Computed values

InGaAsP [I212121] by r²SCAN => formation energy from the elements -0.4 eV atom⁻¹
MgCdSnSe2S [Cm, no. 8] by AM05 (remark: doubtful: it includes the strain energy of another functional's geometry) => formation energy from the elements -0.7 eV atom⁻¹
MoSi3C4 [P3m1, no. 156] by r²SCAN => average volume per atom 11 Å3/atom
MgY2HfO6 [R-3, no. 148] by DD-RSH-CAM => calculated electronic band gap 7.3 eV
NiPt3 [Pmmm, no. 47] by PBEsol+DMFT => max. long-lived d moment (PM state) 0.374 μ_B, largest instantaneous d-electron local moment 1.056 μ_B, quasiparticle mass enhancement factor m*/mb 1.347
Mg4IrCu [I422, no. 97], at 10 GPa by vdW-DF-cx => lowest zone-centre optic mode frequency (negative when imaginary) 138.4 cm^-1
In5Ga2P5As2 [R3m, no. 160] by r²SCAN => average volume per atom 25 Å3/atom
ZrNH [F-43m] by PET-OMAD-S (machine-learned potential) => average volume per atom 10 Å3/atom
SnPS3 [R-3, no. 148] by rVV10 => average volume per atom 25 Å3/atom [experiment: SnPS3 (P21/c): volume = 22.66 Å³/atom (diffraction)]
Cs2Na2ZrS3Se [P1, no. 1], same cell size and shape as Cs2Ag2ZrS3Se by HSE06 => calculated electronic band gap 3.6 eV
PbZrO3 [P21/m, no. 11], at 16 GPa by r²SCAN => ε(0) 23 [experiment: PbZrO3 (phase not stated) at ambient pressure: static permittivity = 80 (ceramic, 298 K, small AC field, antiferroelectric)]
Pb3O4 [Pbam, no. 55], +4.5% [010] uniaxial strain by LDA => average volume per atom 16 Å3/atom [experiment: unstrained Pb3O4 (P42/mbc): volume = 18.20 Å³/atom (293 K, diffraction)]
Mg2Cu3Sb [P-3m1, no. 164] by r2SCAN+SOC => average volume per atom 16 Å3/atom
Fe2Ni3Cu [P4/mmm] by EAM (force field) => lowest zone-centre optic mode frequency (negative when imaginary) 99.18 cm^-1
BaIrGe2 [R-3m, no. 166] by LDA => second-order elastic constant C13 61.32 GPa, second-order elastic constant C33 108.7 GPa, second-order elastic constant C44 50.93 GPa, isotropic Poisson ratio (VRH) 0.337, aggregate compressional wave velocity VP 3.943 km s⁻¹, polycrystalline transverse sound velocity 1.957 km s⁻¹
GaB3N2P2 [Imm2, no. 44] by GFN1-xTB (tight binding) => calculated minimum vertical band gap 0.855 eV
cubic perovskite CsMgCl3 [Pm-3m, no. 221] by r²SCAN => average volume per atom 26 Å3/atom
TaCo2B2 [I4/mmm, no. 139], (110)-plane biaxial strain: -2.25% by LDA => D(E) averaged from about 0.2 eV below to about 0.2 eV above EF 0.541 states/eV per atom
Co2PtNi [I4/mmm], -1% biaxial strain in the (100) plane by PBEsol (remark: without LO-TO splitting) => highest phonon wavenumber at q = 0 (without LO–TO splitting) 262 cm^-1
Lu2Rh2Sb [Immm, no. 71] by PBEsol+DMFT => max. long-lived d moment (PM state) 0.055 μ_B, largest instantaneous d-electron local moment 1.164 μ_B, quasiparticle mass enhancement factor m*/mb 1.048
Y2Co2Te [P-6m2, no. 187] by LDA => magnetic moment per atom 0.1 μ_B/atom
Ba2AgCu [R3m, no. 160], (11-20)-plane biaxial strain: -1% by r2SCAN+rVV10+SOC => D(E) averaged from about 0.2 eV below to about 0.2 eV above EF 0.687 states/eV per atom, average Fermi velocity 3.627 10⁵ m/s, strain energy per atom 0.777 meV/atom, half-trace of the in-plane stress tensor (compression negative) -0.329 GPa
Zr2Ti4CuAgN2 [I4/mmm, no. 139] by r²SCAN (remark: doubtful: the cell and its end members may not have kept one structure) => enthalpy of mixing ΔH_mix from the P4/mmm end members ZrTi2AgN and ZrTi2CuN 4.371 meV/atom
CaLaNi [I4mm, no. 107] by BLYP => formation energy from the elements -0.2 eV atom⁻¹